DFT results

| Compound | Symmetry | Case | Method | Remark | Formation enthalpy [eV per atom] | measured |
|---|---|---|---|---|---|---|
| Zn3CdTe4 | No. 215 | - | DFT (PBEsol) | - | -0.38 | - |
| WMo2S6 | No. 8 | - | PW91 | doubtful: it includes the strain energy of another functional's geometry | -0.86 | - |
| CdCl2 | No. 166 | free-standing 2D crystal, 1-layer slab | PET-MAD-S 1.6+D3(BJ) (machine-learned potential) | - | -1.37 | - |
| ThCr2Si2-type BaPd2As2 | No. 139 | - | PET-OMat-S (machine-learned potential) | - | -0.74 | - |
| Cs2HfS3 | P21/m | - | DFT (PBEsol) | - | -1.48 | - |
| In2Ga3BAl2P8 | Pm | - | r2SCAN meta-GGA | - | -0.41 | - |
| ZrTiO4 | No. 12 | - | WC | doubtful: it includes the strain energy of another functional's geometry | -3.27 | ZrTiO4 (alloy, Pbcn): formation enthalpy -2024 kJ/mol, or -3.497 eV/atom (298 K, oxide-melt solution calorimetry) |
| RbK2B2Ta3O12 | No. 38 | - | DFT (PBEsol) | - | -2.67 | - |
| MgSnSiO5 | Amm2 | - | r2SCAN meta-GGA | - | -2.36 | - |
| M'-DyTaO4 | - | - | MACE-MPA-0 (machine-learned potential) | not the ground state | -3.46 | - |
| CrTiZrN3 | No. 44 | - | DFT (PBEsol) | doubtful: it includes the strain energy of another functional's geometry | -1.66 | - |
| chalcopyrite CuGaS2 | I-42d | - | SCAN | doubtful: it includes the strain energy of another functional's geometry | -0.69 | - |
| Sc2Ga2YN5 | I-4m2 | - | DFT (PBE) | doubtful: it includes the strain energy of another functional's geometry | -1.06 | - |
| TaW6 | C2/m | - | r2SCAN meta-GGA | doubtful: it includes the strain energy of another functional's geometry | -0.06 | - |
| vacancy-ordered double perovskite Cs2SnCl6 | - | - | PET-MAD-S 1.6 (machine-learned potential) | - | -1.81 | - |
| HfZr5 | P6/mmm | - | PET-OMAD-S (machine-learned potential) | - | -0.02 | - |
| Sc3AlO6 | No. 146 | - | DFT (PBE) | doubtful: it includes the strain energy of another functional's geometry | -3.34 | - |
| Ge2Sb4SeTe7 | No. 8 | - | r2SCAN meta-GGA | doubtful: it includes the strain energy of another functional's geometry | -0.11 | - |
| CsRbNaScF6 | No. 216 | - | DFT-LDA | - | -3.55 | - |
| W4Te3S5 | - | free-standing 2D crystal | PET-OMat-S (machine-learned potential) | - | -0.47 | - |
| MgZn2O3 | No. 156 | - | MACE-MPA-0 (machine-learned potential) | - | -1.96 | - |
| MgZnSi2As4 | I-4 | - | PET-OMat-S+D3(BJ) (machine-learned potential) | - | -0.19 | - |
| Al2GeSiO7 | No. 8 | - | MACE-MPA-0 (machine-learned potential) | - | -2.71 | - |
| InGaS2 | P63mc | - | DFT-LDA | doubtful: it includes the strain energy of another functional's geometry | -0.63 | - |
| TiTaSi4 | No. 38 | - | optB86b-vdW | doubtful: it includes the strain energy of another functional's geometry | -0.42 | - |
| GeSi3 | No. 156 | - | DFT-LDA | doubtful: it includes the strain energy of another functional's geometry | 0.02 | - |
| ZrTiN2 | No. 59 | - | SevenNet-0 (machine-learned potential) | - | -1.72 | - |
| CsYCdTe2Se | Cmcm | - | PET-OMat-S+D3(BJ) (machine-learned potential) | - | -1.18 | - |
| 3C-SiC | No. 216 | - | optB88-vdW | doubtful: it includes the strain energy of another functional's geometry | -0.29 | formation enthalpy -65.3 kJ/mol, or -0.338 eV/atom (β, cubic, 298 K) |
| WSO6 | No. 148 | - | DFT (PBE) | - | -1.22 | - |
| β-Ge3N4 | No. 176 | - | DFT (PBE) | doubtful | 0.01 | Ge3N4 (phase not stated): formation enthalpy -63 kJ/mol |
| GeSiO4 | No. 20 | - | DFT (PBE) | - | -2.12 | - |